Computed values

Crystal; Space group; System; Theory; Remark; Result; lab value
ordered Sn0.2Ge0.4Si0.4; Cm; -; DFT-LDA; -; electronic DOS in a window of about ±0.4 eV centered on the Fermi energy 0.102 states/eV per atom; -
Nb3Ti5Si8; Cmmm; -; r2SCAN meta-GGA; -; electronic DOS in a window of about ±0.4 eV centered on the Fermi energy 0.544 states/eV per atom; -
copper cobalt sulfide (CuCo2S4); I4_1/amd; point defect Ga_Cu, 1 of 4 replaced; GGA-PBEsol; -; electronic DOS in a window of about ±0.4 eV centered on the Fermi energy 0.339 states/eV per atom; -
Mn2CoNi; Pmmm; -; DFT-LDA; -; electronic DOS in a window of about ±0.4 eV centered on the Fermi energy 1.520 states/eV per atom; -
Li7Mg; P-6m2; -; GGA-PBEsol; -; electronic DOS in a window of about ±0.4 eV centered on the Fermi energy 0.451 states/eV per atom; -
iron (Fe); I4/mmm; point defect Mn_Fe, 1 of 32 replaced; GGA-PBE; -; "electronic DOS in a window of about ±0.4 eV centered on the Fermi energy 1.244 states/eV per atom; spin polarisation of the electronic states near the Fermi level -0.52 %; M_tot per cell 0.875 μ_B; highest spin moment of any atom 2.133 μ_B"; -
Al2Cu; P-3m1; -; GGA-PBE; -; electronic DOS in a window of about ±0.4 eV centered on the Fermi energy 0.267 states/eV per atom; -
NbPtS2Se4Sn; -; two-dimensional structure; optB88-vdW; doubtful; electronic DOS in a window of about ±0.4 eV centered on the Fermi energy 0.407 states/eV per atom; -
W2CuAl5; Cmmm; under +1.6% of biaxial strain in the (110) plane; DFT-LDA; -; electronic DOS in a window of about ±0.4 eV centered on the Fermi energy 0.192 states/eV per atom; -
C3GeSi8; P3m1; point defect P_C (site 3 of 3), 1 of 9 replaced; GGA-PBEsol; -; electronic DOS in a window of about ±0.4 eV centered on the Fermi energy 0.223 states/eV per atom; -
rock-salt lanthanum antimonide; -; point defect V_La[0], supercell of 32 atoms; r2SCAN meta-GGA; -; electronic DOS in a window of about ±0.4 eV centered on the Fermi energy 0.340 states/eV per atom; -
ordered In0.5Ga0.5Te; R-3m; point defect V_In[0], supercell of 28 atoms; r2SCAN meta-GGA; -; electronic DOS in a window of about ±0.4 eV centered on the Fermi energy 0.339 states/eV per atom; -
ordered TiSi0.75Ge0.25; Fmmm; point defect Al_Si (next to 4 Si and 8 Ti), dopant: Al, 8.33%; SCAN; -; electronic DOS in a window of about ±0.4 eV centered on the Fermi energy 0.549 states/eV per atom; -
Ag2La; Imma; -; GGA-PBEsol; -; electronic DOS in a window of about ±0.4 eV centered on the Fermi energy 0.783 states/eV per atom; -
ordered Sn0.25Ge1.75C; P3m1; -; WC; doubtful; electronic DOS in a window of about ±0.4 eV centered on the Fermi energy 0.163 states/eV per atom; -
TiTaCN; R3m; Se substituting for C, 1 in 7; DFT-LDA; -; electronic DOS in a window of about ±0.4 eV centered on the Fermi energy 0.396 states/eV per atom; -
Fe2Ni; P-3m1; -; DFT-LDA; -; "electronic DOS in a window of about ±0.4 eV centered on the Fermi energy 1.282 states/eV per atom; spin polarisation of the electronic states near the Fermi level -53.72 %; highest spin moment of any atom 2.542 μ_B"; -
TaMo; Cmmm; W substituting for Ta, 1 in 16; r2SCAN meta-GGA; -; electronic DOS in a window of about ±0.4 eV centered on the Fermi energy 0.640 states/eV per atom; -
epsilon-triiron nitride; -; -; GGA-PBE; -; "electronic DOS in a window of about ±0.4 eV centered on the Fermi energy 0.862 states/eV per atom; spin polarisation of the electronic states near the Fermi level -43.56 %; highest spin moment of any atom 2.081 μ_B"; ordered moment 2 μB (powder, for Fe, SQUID magnetometry)
Zr2CN; R-3m; Se substituting for N, 1 in 7; DFT-LDA; -; electronic DOS in a window of about ±0.4 eV centered on the Fermi energy 0.268 states/eV per atom; -
NbO6Ta2W; Cm; -; revTPSS; -; electronic DOS in a window of about ±0.4 eV centered on the Fermi energy 0.276 states/eV per atom; -
CuZnS2; P3m1; Ag substituting for Cu, under +2% of biaxial strain in the (0001) plane, 1 in 9; GGA-PBE; -; electronic DOS in a window of about ±0.4 eV centered on the Fermi energy 0.498 states/eV per atom; -
CHf2N; R-3m; -; AM05; -; electronic DOS in a window of about ±0.4 eV centered on the Fermi energy 0.231 states/eV per atom; -
AsSb6SiZr10; P-31m; -; GGA-PBE; -; electronic DOS in a window of about ±0.4 eV centered on the Fermi energy 0.487 states/eV per atom; -